With PBEsol, we obtain for Al2BaHfO6 in P4/mmm, No. 123 a hole effective mass (harmonic mean over directions) of 1.996 m_e.
With PBE+D3(BJ), we obtain for ordered Sb2Se1.5Te1.5 in P2/m, No. 10 an E_form of -0.19 eV/atom.
Calculations on FeMn2O4 in Imm2, No. 44 with r2SCAN yield a maximum local spin moment of 4.470 μ_B.
Calculations on AsPS3 in C2/m, No. 12 with HSE06@PBE yield a theoretical bandgap energy of 1.09 eV.
Calculations on AlScGaN3 in P3m1 with PBE yield an E_form of -0.98 eV/atom.
Calculations on AlBi2O6Ti in Amm2, No. 38 (uniaxial strain ε = +2% along [010]) with PBEsol yield a longest O–neighbour distance in the first coordination sphere of 2.256 Å and a ⟨ε_⊥⟩ of -0.527 %.
Calculations on Ba2O6SnTi in Fm-3m, No. 225 with PBE yield an incompressibility of 148 GPa.
With PBE+D3, we obtain for Bi2Cd3Cl8S2 in C2/m, No. 12 a volume per atom of 26.8 A^3/atom.
Calculations on ordered BeSn0.5Si0.5N2 in Ama2, No. 40 with vdW-DF (remark: doubtful: it includes the strain energy of another functional's geometry) yield a ΔE relative to the I-4 configuration of 71.22 meV/atom.
Calculations on ScGaAs2 in P3m1 with rSCAN yield a hole effective mass (harmonic mean over directions) of 0.238 m_e.
With PBEsol, we obtain for La2LuO6Y in P3m1, No. 156 (biaxial ε_∥ = -1.5%, (0001) plane) an energy relative to the unstrained structure of 5.850 meV/atom and an average in-plane normal stress (+ tensile, − compressive) of -4.277 GPa.
Calculations on K3TaNb2O9 in Cmmm with PBEsol yield an average electron effective mass of 0.39 m_e.
Calculations on TaW3S8 in Pmm2 (-2% biaxial strain in the (010) plane) with r²SCAN+D3(BJ) yield a volume per atom of 17.6 A^3/atom.
Calculations on CdSO4 in Cmcm with PBE yield a volume per atom of 13.1 A^3/atom. In experiments on CdSO4 (Pmn21), the volume is 12.12 Å³/atom (diffraction).
With PBEsol, we obtain for Co3Cu3Pt2 in P4mm, No. 99 (sheared by +3.6% between the [001] and [110] axes) a DOS near E_F (about ±0.2 eV) of 0.878 states/eV per atom, a spin polarization ratio near the Fermi energy of -56.59 %, a maximum local spin moment of 1.721 μ_B, an energy relative to the unstrained structure of 5.855 meV/atom and a shear component of the stress tensor of 4.300 GPa.
With rev-vdW-DF2, we obtain for PtSe4W in P2/m, No. 10 (external pressure of 1 GPa) a longest Se–neighbour distance in the first coordination sphere of 2.582 Å and a relative volume variation of -2.281 %.
With PBEsol, we obtain for Cs2F6InRb in Fm-3m, No. 225 a theoretical minimum direct energy gap of 5.653 eV.
Calculations on Al7Au13Fe6 in R-3, No. 148 with PBE yield a cell length a of 16.32 Å and a lattice constant c of 5.410 Å.
Calculations on a 2D form of FeI2 (iron(II) iodide) (ε_biax = +0.5% in plane) with PBE (remark: not the ground state) yield a work function φ of 4.92 eV.
Calculations on N2PbTi in R-3m, No. 166 with PBE yield a volume per atom of 13.3 A^3/atom.
Calculations on ordered Si2.5Ge0.5N4 in Pm, No. 6 (uniaxial strain ε = +1.2% along [010]) with HSE06@PBE yield a theoretical bandgap energy of 5.38 eV.
Calculations on SiC in P-6m2 with LDA (remark: doubtful: it includes the strain energy of another functional's geometry) yield an E_form of 0.99 eV/atom. As measured, SiC (3C, F-43m) has a formation enthalpy of -62.7 kJ/mol, or -0.325 eV/atom (298 K).
Calculations on CsO8P2Sb in P-3, No. 147 (uniaxial strain ε = +0.8% along [0001]) with LDA yield a theoretical bandgap energy of 3.15 eV.
Calculations on CuGa2SnN4 in P-6m2 with PBEsol yield a volume per atom of 12.1 A^3/atom.